DFT results

tetragonal BaSrCa₈ (space group P4/m) by PBE+D3(BJ) => mean density of states in a window of roughly ±0.4 eV centred on E_F 1.167 states/eV per atom
hexagonal Rb₃Cr₂Cl₉ (space group P6₃/mmc), Cr-site Re, 1 in 4 by r2SCAN+rVV10 => substitution energy E_sub 3.68 eV
cubic ZnTe (zinc telluride) (space group F4̄3m), (110) face, 13.1 Å film by PBE => E_vac − E_CBM 3.66 eV; vs measured: ZnTe (zincblende, F-43m): electron affinity 3.53 eV
orthorhombic In₂AlP₂Sb(100) surface (space group Imm2), 10.5 Å film by r2SCAN (remark: doubtful: it includes the strain energy of another functional's geometry) => surface energy per unit area 0.61 J m⁻²
tetragonal Sc₃InN₄(110) surface (space group P4/mmm), 11.4 Å film by HSE06+D3(BJ)-ATM => valence band maximum below the vacuum level 4.41 eV
Heusler MnCo₂Si(110) surface (space group Fm3̄m), 7.9 Å film by vdW-DF2 => theoretical energy gap 0.00 eV; vs measured: bulk MnCo2Si (full-Heusler, Fm-3m): band gap 0 eV (metallic, no gap)
rhombohedral CaMgS₂(112̄0) surface (space group R3̄m), 7.7 Å film by HSE06@PBE => valence band maximum below the vacuum level 5.47 eV
rhombohedral CoNi(101̄0) surface (space group R3̄m), 4.2 Å film by PBEsol => mean nearest-neighbour (NN) spacing 2.345 Å, slab thickness between the outermost nuclei 3.206 Å, minimum nearest-neighbour distance 2.324 Å
monoclinic gallium sesquiselenide by PBE0@PBE => theoretical lowest direct bandgap 2.668 eV; vs measured: band gap 1.98 eV (β, 300 K, electrical)
rhombohedral Ni₄TiSi₃ (space group R3) by r2SCAN => mean atomic volume 11.8 Å³/atom
Mn2CoNi (space group P4/mmm), (110) surface, 6.1 Å film by PBEsol => mean nearest-neighbour (NN) spacing 2.398 Å, slab thickness between the outermost nuclei 4.085 Å, minimum nearest-neighbour distance 2.320 Å
MoS₂ (moly disulfide), S-site Sb in a sheet, 12.5% Sb by LDA (remark: doubtful) => WF 5.40 eV
GeBi₂Te₄, neutral Ge vacancy in a sheet, under +1% of biaxial strain in its plane, 28-atom cell by PW91 => WF 5.29 eV
cubic AgCuNiSn (space group F4̄3m) by MACE-MPA-0 (machine-learned potential) => ΔH_f 0.01 eV/atom
rhombohedral germanium(II) telluride by PBE => mean atomic volume 28.1 Å³/atom; vs measured: GeTe (Fm-3m): volume 26.81 Å³/atom (diffraction)
rhombohedral Sc₃InGa₂N₆ (space group R3) by MACE-MPA-0 (machine-learned potential) => ΔH_f -0.99 eV/atom
3R-molybdenum(IV) selenide, nanosheet, 1 layer by LDA => direction-averaged hole mass m_h (harmonic mean) 0.664 m_0
monoclinic VCo₄Ni₃Si₄ (space group Pm), Ni-site Al (site 2 of 3), 1 in 6 by PW91 => mean density of states in a window of roughly ±0.4 eV centred on E_F 0.755 states/eV per atom
orthorhombic Al₃PSb₂(100) surface (space group Imm2), 10.5 Å film by LAK => valence band maximum below the vacuum level 5.34 eV
AuAlSe2 (space group Pmn21), sheet, 3 layers by HSE06@PBE (remark: doubtful) => valence band maximum below the vacuum level 5.52 eV
ZrO2 (space group P42/nmc) by PBE => theoretical energy gap 4.06 eV; vs measured: band gap 5.8 eV (tetragonal)
monoclinic Ta₂W₂GeSi₇ (space group Cm), neutral N in an interstitial position, 36-atom cell, from the pure elements by r2SCAN => E_f 1.99 eV
PdPtCd4Zn2 (space group Pmm2), neutral Cd vacancy (site 1 of 4), 32-atom cell by r2SCAN+rVV10 => mean density of states in a window of roughly ±0.4 eV centred on E_F 0.331 states/eV per atom
orthorhombic LiZnSb (lithium zinc antimonide) (space group Pmmn), Li-site Sr, under +0.5% of biaxial strain in the (100) plane, 1 in 8 by LAK (remark: doubtful: it includes the strain energy of another functional's geometry) => substitution energy E_sub -0.29 eV
ZrNI (space group R-3m), sheet, 2 layers by r2SCAN+rVV10 => direction-averaged hole mass m_h (harmonic mean) 0.493 m_0
orthorhombic Cs₂ZrPAs(010) surface (space group Immm), 5.3 Å film by RPBE (remark: doubtful: it includes the strain energy of another functional's geometry) => surface energy per unit area 0.16 J m⁻²
RuPdZnPb (space group P4mm), (110) surface, 4.6 Å film by rev-vdW-DF2 => WF 4.33 eV
InGa2PSb2 (space group Imm2), (010) surface, 4.3 Å film by PBE+D3 => E_vac − E_CBM 4.03 eV
triclinic K₂WO₄ (potassium orthotungstate) (space group P1̄), W-site Ta, 1 in 4 by r2SCAN => cell length a 6.181 Å, b lattice parameter 6.874 Å, unit-cell parameter c 7.581 Å, average distance from the dopant site to its 4 nearest neighbors 1.863 Å, relative change in volume per atom 1.078 %
trigonal Ca₂NH (dicalcium nitride hydride) (space group P3̄m1), (101̄0) face, 9.0 Å film by PBEsol => surface energy per unit area 0.85 J m⁻²
monoclinic Ni₂Cu₃ (space group C2/m) by PBEsol => mean density of states in a window of roughly ±0.2 eV centred on E_F 0.783 states/eV per atom
WMoS4 (space group Pmmn), sheet, 2 layers by LDA => E_vac − E_CBM 4.44 eV